First-principles data

Ruddlesden-Popper Ba2SnO4 (I4/mmm) was studied in HSE06@PBE, where its theoretical direct band gap equals 4.673 eV.
GaP (No. 194) was studied in hybrid DFT (HSE06), where its theoretical direct band gap equals 1.556 eV. Experimentally, GaP (zincblende, F-43m) has a smallest direct gap of 2.78 eV (300 K, at zone centre).
B3BiAsSb (P3m1) was studied in DFT (PBE), where its theoretical direct band gap equals 0.413 eV.
Sc2InAlO6 (No. 146) (P = 6 GPa) was studied in r2SCAN+D3(BJ)-ATM, where its theoretical direct band gap equals 4.826 eV.
GeSi2 (P-3m1) was studied in GFN1-xTB (tight binding), where its theoretical direct band gap equals 1.206 eV.
Within PBEsol+U, Sr2ZrTiO6 (No. 123) is found to have a theoretical direct band gap of 2.442 eV.
cubic SrTiO3 was studied in hybrid DFT (HSE06), where its theoretical direct band gap equals 3.554 eV. As measured, it has a smallest direct gap of 3.77 eV (cubic perovskite, single crystal, 300 K, spectroscopic ellipsometry).
Within hybrid DFT (HSE06), half-Heusler YNiBi (No. 216) (+3% (001) biaxial strain, out-of-plane dimension fixed) is found to have a theoretical direct band gap of 0.839 eV.
Within HSE06@PBE, GaAs (No. 166) is found to have a theoretical direct band gap of 1.211 eV. Experiment gives GaAs (F-43m) a band gap of 1.42 eV (300 K, bulk).
Within rev-vdW-DF2, ScB2N3 (No. 38) is found to have a theoretical direct band gap of 0.643 eV.
Within LAK, a freestanding sheet of GeSSe (strained +1% along both in-plane axes) is found to have a theoretical direct band gap of 1.193 eV.
Within GW (G₀W₀@PBE), cubic Na2S (+1.6% (001) biaxial strain, out-of-plane dimension fixed) is found to have a theoretical direct band gap of 4.030 eV.
Ge was studied in PBE0, where its theoretical direct band gap equals 0.711 eV.
Within DFT (PBE), In3P2As (No. 156) (remark: doubtful: the gap is so narrow that the bands may be crossed or inverted) is found to have a theoretical direct band gap of 0.080 eV.
BaSrTi2O6 (No. 38) was studied in DFT (PBE), where its theoretical direct band gap equals 2.076 eV. Measurements on BaSrTi2O6 (alloy, Pm-3m) find a smallest direct gap of 3.96 eV (film, optical transmittance).
ilmenite-type ZnSnO3 (No. 148) (biaxial ε_∥ = -0.5%, (10-10) plane) was studied in revPBE+D3(BJ), where its theoretical direct band gap equals 1.595 eV. Experiment gives unstrained ZnSnO3 (R-3) an optical gap of 3.7 eV (at an unstated temperature, by optical absorption).